{"compound": "ordered Zr2In0.5Ga0.5", "space_group": "C2/m", "method": "PET-OMat-S (machine-learned potential)", "atomic volume [Å^3/atom]": 21.6}
{"compound": "L11 PdPt", "space_group": "R-3m", "method": "vdW-DF-cx", "atomic volume [Å^3/atom]": 14.9}
{"compound": "NbYO4", "space_group": "P2/c", "system": "at a pressure of 2.5 GPa", "experimental value": "NbYO4 (C2/c) at ambient pressure: volume = 12.22 Å³/atom (diffraction)", "method": "rev-vdW-DF2", "atomic volume [Å^3/atom]": 12.1}
{"compound": "rock-salt BaTe", "system": "(110) in-plane biaxial strain of +1.5%", "experimental value": "unstrained BaTe (Fm-3m): volume = 42.62 Å³/atom (diffraction)", "method": "PBEsol", "atomic volume [Å^3/atom]": 42.7}
{"compound": "HgCd2S2Se", "space_group": "P1", "method": "PBEsol", "atomic volume [Å^3/atom]": 22.6}
{"compound": "ScYO4", "space_group": "Cm", "system": "at a pressure of 6 GPa", "method": "vdW-DF-C09", "atomic volume [Å^3/atom]": 11.2}
{"compound": "Pb3HgS4", "space_group": "P-43m", "method": "LDA", "atomic volume [Å^3/atom]": 32.0}
{"compound": "MgCdZnO3", "space_group": "Imm2", "method": "PET-MAD-S 1.6 (machine-learned potential)", "atomic volume [Å^3/atom]": 13.1}
{"compound": "Mg4PdAg", "space_group": "P4/mmm", "method": "MACE-MPA-0 (machine-learned potential)", "remark": "doubtful: it relaxed to a cell whose proportions differ from the given one's by over 8%", "atomic volume [Å^3/atom]": 18.8}
{"compound": "TiTaNbAl", "space_group": "F-43m", "method": "LDA", "atomic volume [Å^3/atom]": 16.3}
{"compound": "AlGaSrS4", "space_group": "P4/nbm", "method": "PET-OMat-S (machine-learned potential)", "atomic volume [Å^3/atom]": 24.3}
{"compound": "AgRbSiF6", "space_group": "P312", "method": "AM05", "atomic volume [Å^3/atom]": 18.1}
{"compound": "Li3SbSe4", "space_group": "P-43m", "method": "r²SCAN", "atomic volume [Å^3/atom]": 31.7}
{"compound": "TaTiPd4Zn2", "space_group": "Cmmm", "method": "r²SCAN", "atomic volume [Å^3/atom]": 14.8}
{"compound": "AgCa5", "space_group": "P4/mmm", "method": "LDA", "atomic volume [Å^3/atom]": 33.7}
{"compound": "chalcopyrite GaAgS2", "system": "(001) in-plane biaxial strain of -3%", "experimental value": "unstrained GaAgS2 (I-42d): volume = 21.30 Å³/atom (diffraction)", "method": "optB88-vdW", "atomic volume [Å^3/atom]": 22.2}
{"compound": "AlAgSc2", "space_group": "P4/mmm", "method": "AM05", "atomic volume [Å^3/atom]": 19.3}
{"compound": "CuS", "space_group": "P4_2/mmc", "experimental value": "CuS (P63/mmc): volume = 16.97 Å³/atom (diffraction)", "method": "r²SCAN+D4", "atomic volume [Å^3/atom]": 17.6}
{"compound": "RuHfI4Br2", "space_group": "C2/m", "method": "r²SCAN+D3(BJ)", "atomic volume [Å^3/atom]": 33.8}
{"compound": "Al4Ru5Ta", "space_group": "P4/mmm", "method": "HSE06", "atomic volume [Å^3/atom]": 13.7}
{"compound": "ZnAlAsSe", "space_group": "R3m", "method": "r²SCAN-L", "atomic volume [Å^3/atom]": 22.8}
{"compound": "Li4RaSb2", "space_group": "R-3m", "system": "-0.5% biaxial strain in the (0001) plane", "method": "HSE06", "atomic volume [Å^3/atom]": 25.2}
{"compound": "Cs2KMoF6", "space_group": "Fm-3m", "method": "revTPSS", "atomic volume [Å^3/atom]": 19.9}
{"compound": "Al4NiY3", "space_group": "Im-3m", "method": "PBEsol", "atomic volume [Å^3/atom]": 20.5}